Simulation summary

| Crystal | Symmetry | Case | Functional | Result | experiment |
|---|---|---|---|---|---|
| MoC2 | P6_3/mmc | - | PBEsol | atomic volume 8.7 Å^3/atom | - |
| W2MoSi6 | C222 | -2.4% biaxial strain in the (100) plane | PBEsol | E_strain 27.33 meV atom⁻¹; mean in-plane normal stress in the tension-positive convention -14.37 GPa | - |
| Ti5CN4 | C2/m | - | GFN1-xTB (tight binding) | arithmetic mean of the Voigt and Reuss shear moduli 109.1 GPa; E_Hill 284.2 GPa; Poisson's ratio from the Hill-averaged bulk and shear moduli 0.303; polycrystalline longitudinal elastic wave velocity vl 8.400 km/s; S-wave velocity of the polycrystalline material 4.468 km/s; Debye temperature from elastic constants 705.7 K | Ti5CN4 (alloy, Fm-3m): Young's modulus 451 GPa (298 K, sound velocity), Poisson's ratio 0.212 (298 K, sound velocity) |
| fluorite-type CoSi2 | - | -1.6% biaxial strain in the (001) plane | PET-MAD-S 1.6 (machine-learned potential) | E_strain 4.105 meV atom⁻¹; mean in-plane normal stress in the tension-positive convention -3.127 GPa | - |
| D022 TiAl3 | I4/mmm | - | PW91 | atomic volume 15.9 Å^3/atom | - |
| Ti5SiN8 | F-43m | +2% biaxial strain in the (001) plane | r2SCAN | conduction-band effective mass 0.32 m0 | - |
| zinc-blende GaP | F-43m | - | PBEsol | atomic volume 20.1 Å^3/atom | volume 20.24 Å³/atom (diffraction) |
| K2GeF6 | P-3m1 | -1% uniaxial strain along [0001] | MACE-MPA-0+D3(BJ) (machine-learned potential) | atomic volume 14.3 Å^3/atom | unstrained K2GeF6 (P-3m1): volume 14.13 Å³/atom (diffraction) |